Calculated properties

compound  space group  system  method  volume [Å³ per atom]  experiment
hexagonal titanium(II) sulfide  P-6m2  under 8 GPa pressure  PBEsol  13.6  TiS (R-3m) at ambient pressure: volume = 14.86 Å³/atom (diffraction)
TlTe2  C2/m  -  PBEsol  32.6  -
monoclinic Ba-Zn-Ag-Al compound Ba4ZnAg2Al  C2  -  r2SCAN  36.4  -
orthorhombic Co-Cu-Bi compound Co3Cu3Bi2  Amm2  -  PET-OMat-S (machine-learned potential)  15.6  -
tetragonal Mo-Ni compound Mo2Ni  I4/mcm  biaxial ε_∥ = -1.6%, (001) plane  PBEsol  13.5  -
Mo2Ir3Co3  Pm  +1.5% uniaxial strain along [100]  r2SCAN  13.3  -
Mo  Im-3m  -1.2% uniaxial strain along [001]  PBEsol  15.2  unstrained Mo (Im-3m): volume = 15.58 Å³/atom (diffraction)
HfAgF6  I4/mmm  -  PET-OMAD-S (machine-learned potential)  18.4  -
cubic Mo-Rh compound Mo3Rh  Pm-3n  biaxial ε_∥ = -0.75%, (110) plane  MACE-MPA-0 (machine-learned potential)  15.3  -
tetragonal AgBaHfNaS4  I-4  -  HSE06  26.0  -
triclinic BrCl3O4Pb4Sr2  P1  -  r2SCAN+rVV10  24.3  -
rhombohedral rubidium mercury phosphide (Rb4HgP2)  R-3m  -  PBEsol  38.9  -
hexagonal Pd-Au-Ag-In compound Pd2Au3AgIn3  P-62m  under 5 GPa pressure  PBEsol  17.1  -
orthorhombic cobalt sulfide (Co2S)  Cmcm  under 8 GPa pressure  r2SCAN+D3(BJ)  12.3  -
monoclinic barium calcium copper phosphide (BaCaCu8P4)  C2/m  -  r2SCAN  16.4  -
Hf2Zr2CN3  P3m1  at 3 GPa  PBEsol  11.7  -
rhombohedral CGe6Si3  R3m  -  GFN1-xTB (tight binding)  21.4  -
rhombohedral magnesium copper silicide (Mg2Cu3Si)  R-3m  -  MS-PBEl  14.1  -
orthorhombic Y-Pt-Al compound Y4PtAl3  Pmm2  biaxial ε_∥ = -1.5%, (010) plane  r2SCAN  23.8  -
rhombohedral As7In8Sb  R3  -  SevenNet-0 (machine-learned potential)  27.7  -
B2 RuTi  -  -  mBEEF  14.3  volume = 14.47 Å³/atom (diffraction)
AuS2Cl  C2221  -1% uniaxial strain along [100]  r2SCAN+D3(BJ)  24.1  -
rhombohedral C8Si7Sn  R3m  biaxial ε_∥ = +2%, (0001) plane  PET-MAD-S 1.6 (machine-learned potential)  11.5  -
PuAl3  Pm-3m  +3% biaxial strain in the (001) plane  PBEsol  19.4  -
trigonal Cs2La2Se3Te  P3m1  biaxial ε_∥ = +1%, (11-20) plane  HSE06  38.4  -
Li3BiSe4  I-42m  -  r2SCAN  25.9  -
C9H9ClN2O2  P-1  +2.4% biaxial strain in the (001) plane  SevenNet-0+D3(BJ) (machine-learned potential)  9.9  unstrained C9H9ClN2O2 (P-1): volume = 10.20 Å³/atom (298 K, diffraction)
InGaP2  P3m1  -4.5% biaxial strain in the (0001) plane  PBEsol  21.2  -
monoclinic Pb4S3Se3Sn2  Cm  biaxial ε_∥ = -1.5%, (100) plane  r2SCAN  27.5  -
Ni3Co7  C2/m  -  PBEsol  10.4  -
monoclinic cesium lanthanum yttrium oxide (Cs2LaYO4)  P2/m  -  r2SCAN  19.9  -
monoclinic C3H3BrN2O3  P2_1/m  biaxial ε_∥ = +1%, (001) plane  rVV10  11.9  -